Simulation summary

Cs2Hg3Te2Se2 (Iba2) was studied in DFT (PBE), where its ΔH_f equals -0.58 eV atom⁻¹.

Within r2SCAN+rVV10, RbPbBr3 (Cmcm) is found to have a ΔH_f of -1.45 eV atom⁻¹.

Within r2SCAN+U, with Eu²⁺ and U = 5 eV, LiEuCl3 (Cmcm) is found to have a lowest-lying empty 4f level position calculated with r2SCAN + Hubbard U of 12.1 eV and an energy position of the topmost occupied 4f state from r²SCAN+U of 1.6 eV.

Fe2Se5 (Cmm2) was studied in DFT (r2SCAN), where its mass per unit volume equals 4.28 g/cc, its E_coh equals 3.30 eV atom⁻¹ and its D(E_F) equals 0.04 per eV per atom.

Within DFT (r2SCAN), AgTaS3 (Cmcm) is found to have a cell volume per atom of 18.6 A^3/atom. Experimentally, it has a volume of 18.39 Å³/atom (diffraction).

Within DFT (PBE), HfCl2 (Pnma) is found to have a mass per unit volume of 5.35 g/cc, a formation energy ΔE_cp relative to the most competing phases of 100 meV per atom and an E_coh of 4.60 eV atom⁻¹.

Within DFT (r2SCAN), Sc2Zr2B5C (P-3m1) is found to have a ΔH_f of -0.92 eV atom⁻¹.

edgarite (FeNb3S6) was studied in DFT (PBE), where its net magnetic moment μ equals 0.00 Bohr magnetons per atom.

Within r2SCAN+D4, BiSeBr (Pnma) is found to have a ΔH_f of -0.63 eV atom⁻¹.

Na2PtO3 (C2/m) was studied in DFT (PBE), where its mass per unit volume equals 6.85 g/cc, its formation energy ΔE_cp relative to the most competing phases equals 5 meV per atom and its E_coh equals 4.00 eV atom⁻¹.

Within DFT (r2SCAN), MnCuAs (P4/nmm) is found to have a mass per unit volume of 6.50 g/cc, a formation energy ΔE_cp relative to the most competing phases of 89 meV per atom and an E_coh of 3.54 eV atom⁻¹.

Fe2Ni (P-3m1) was studied in DFT (r2SCAN), where its net magnetic moment μ equals 2.13 Bohr magnetons per atom.

Ge (P-3m1) was studied in DFT (r2SCAN), where its cell volume per atom equals 23.0 A^3/atom. As measured, Ge (Fd-3m) has a volume of 22.64 Å³/atom (298 K, diffraction).

Eu2PO3N (P21/m) was studied in r2SCAN+rVV10, where its calculated E_g^dir equals 0.98 eV.

Li2CoW2O8 (P-1) was studied in DFT (r2SCAN), where its cell volume per atom equals 10.4 A^3/atom. Experimentally, Li2CoW2O8 (P-1) has a volume of 10.49 Å³/atom (diffraction).

CsRbO (R-3m) was studied in r2SCAN+rVV10, where its layer exfoliation energy equals 12.0 meV/Å^2.

CsPdF6 (R-3) was studied in r2SCAN+rVV10, where its mass per unit volume equals 4.55 g/cc, its formation energy ΔE_cp relative to the most competing phases equals -43 meV per atom, its E_coh equals 3.15 eV atom⁻¹ and its D(E_F) equals 0.70 per eV per atom.

Within PBE0, LiBF4 (Cmcm) is found to have a calculated bandgap energy of 11.85 eV.

NbMo3O11 (Cm) was studied in DFT (r2SCAN), where its cell volume per atom equals 13.7 A^3/atom.

CaZnFe2O6 (R3) was studied in DFT (r2SCAN), where its site magnetic moment (max.) equals 3.53 μB, its J_s equals 0.00 T and its FM stabilisation energy against the most favourable competing order equals -49.7 meV per magnetic atom.

CaCrMoO4 (Imma) was studied in r2SCAN+U, where its ΔH_f equals -2.50 eV atom⁻¹.

Cs2CuAsSe4 (Fddd) was studied in r2SCAN+rVV10, where its mass per unit volume equals 4.64 g/cc, its formation energy ΔE_cp relative to the most competing phases equals 38 meV per atom and its E_coh equals 3.17 eV atom⁻¹.

Within DFT (r2SCAN), RaNi2P4 (Immm) is found to have a net magnetic moment μ of 0.00 Bohr magnetons per atom.

Co2(AsO4)(OH) (Cc) was studied in a study of an altermagnet's splitting in HSE06 (with r2SCAN+U's k-mesh correction) (remark: from a coarse k-mesh), where its HSE06 mean altermagnetic band splitting equals 0.043 eV.